According to r2SCAN+rVV10 shifted to the HSE06 gap, monoclinic Ba2CdS6U (C2/m, monoclinic) has a computed E_onset − Eg of 0.50 eV, a photon energy at which the direct absorption coefficient reaches 10 μm⁻¹ of 2.55 eV, a direct optical absorption coefficient α at λ = 589 nm of 0.068 per μm and a theoretical maximum power conversion efficiency of a 0.5 μm thick solar cell from direct absorption of 12.8 %.
At the r2SCAN+U level, orthorhombic Cl8Li5V (Cmmm, orthorhombic) shows an electron effective mass along a of 5.1 m_0.
Experiment gives MnBr2 (P-3m1) a band gap of 4.4 eV (film, 1 layer, 1.7 K, scanning tunnelling spectroscopy). At the HSE06 level, rhombohedral manganese(II) bromide (R-3m, rhombohedral) shows a computed direct band gap of 4.29 eV.
At the r²SCAN level, monoclinic Ga2Mg8Ru (C2/m, monoclinic) shows a principal component of the electric field gradient at the ruthenium site of -3.37 ×10²¹ V/m², a quadrupole asymmetry parameter for ruthenium of 0.77, a magnitude of the Ru quadrupole coupling constant of 37.5 MHz, a highest NQR transition frequency for Ru of 10.3 MHz, a principal component of the electric field gradient at the gallium site of 5.13 ×10²¹ V/m² and a quadrupole asymmetry parameter for gallium of 0.57.
At the r2SCAN+rVV10 level, CsTaVS5 (P-1) shows a mean atoms-in-molecules (AIM) basin volume for Cs of 36.2 Å^3, a mean atoms-in-molecules (AIM) basin volume for Ta of 12.2 Å^3, a mean atoms-in-molecules (AIM) basin volume for V of 9.6 Å^3 and a mean atoms-in-molecules (AIM) basin volume for S of 29.4 Å^3.
At the r²SCAN level, cubic La6NOSi2 (Fm-3m, cubic) shows an optical reflectivity R at 450 nm of 43 %, an optical reflectivity R at 550 nm of 50 %, an optical reflectivity R at 633 nm of 47 % and an optical reflectivity R at 650 nm of 47 %.
At the r2SCAN+U level, rhombohedral O6ScVY2 (R3, rhombohedral) shows an E(VB) − E(VB−1) in the spin channel of the valence-band maximum of 0.02 eV.
According to HSE06, trigonal CeNa2P2 (P-3m1, trigonal) has a computed Eg of 1.40 eV.
At the r²SCAN level, hexagonal In3SY5 (P6_3/mcm, hexagonal) shows a magnetisation μ0M of 0.042 T and a DOS spin polarization at EF of -28 %.
According to r²SCAN, orthorhombic AlCsF6Zn (Imma, orthorhombic) has a ΔE(VB1–VB2) of 0.58 eV.
According to r²SCAN, tetragonal NbRh2Zn (I4/mmm, tetragonal) has a Nb–Rh nearest-neighbor distance of 2.69 Å and a Rh–Zn nearest-neighbor distance of 2.69 Å.
At the r²SCAN level, hexagonal AlFe3Ti2 (P6_3/mmc, hexagonal) shows a principal component of the electric field gradient at the titanium site of -0.44 ×10²¹ V/m², a quadrupole asymmetry parameter for titanium of 0.00, a magnitude of the Ti quadrupole coupling constant of 2.65 MHz, a highest NQR transition frequency for Ti of 0.569 MHz, a principal component of the electric field gradient at the iron site of -5.78 ×10²¹ V/m² and a quadrupole asymmetry parameter for iron of 0.19.